[HSE06] Ir3PtNi2 (space group P3m1) (remark: doubtful: the cells may be in different spin or electronic states, so their differences needn't come from the stated change): total magnetic moment per atom = 0.48 μB per atom
[r²SCAN] NbIrSi (space group F-43m): cell volume per atom = 17.3 Å^3/atom [lab value: NbIrSi (Pnma): volume = 14.76 Å³/atom (diffraction)]
[LDA] KAuAl2O4 (space group P-6m2), 1 + 1 superlattice: effective mass of electrons = 0.73 mₑ
[PBEsol] Sr4AgAuO4F2 (space group C2/m): average electronic part of the relative permittivity = 3.720, orientationally averaged refractive index in the long-wavelength limit = 1.929
[PBEsol] C54 TiSi2 (space group Fddd): bulk modulus B_0 = 153 GPa [lab value: bulk modulus = 148.9 GPa (single crystal, Hill average of Nakamura's measured elastic constants)]
[PBEsol] AlY3C (space group Pm-3m): ΔH_f = -0.45 eV atom⁻¹
[HSE06] CuAgSc2S4 (space group I-4), 1 + 1 superlattice: E_onset (α = 10 μm⁻¹) = 3.323 eV, reflectance at 589 nm = 18.73 %, RI at 589 nm = 2.526, optical constant k at λ = 589 nm = 0.000, RI at 193 nm = 1.997, optical constant k at λ = 193 nm = 1.285
[PBEsol] IrIn4 (space group Fmmm): N(E) within ~0.4 eV of E_F = 0.580 states/eV per atom
[r2SCAN+D4] LiBS2 (space group I-42d): cell volume per atom = 14.6 Å^3/atom
[BLYP] Al3BiTe2 (space group I4/mmm): calculated VBM–CBM gap = 0.00 eV
[DD-PBE0] B2AsP (space group P-4m2), 4 + 4 superlattice: median optical excitation energy = 6.636 eV
[PBEsol] Sr2MnZnO2Se2 (space group P3m1): total magnetic moment per atom = 0.62 μB per atom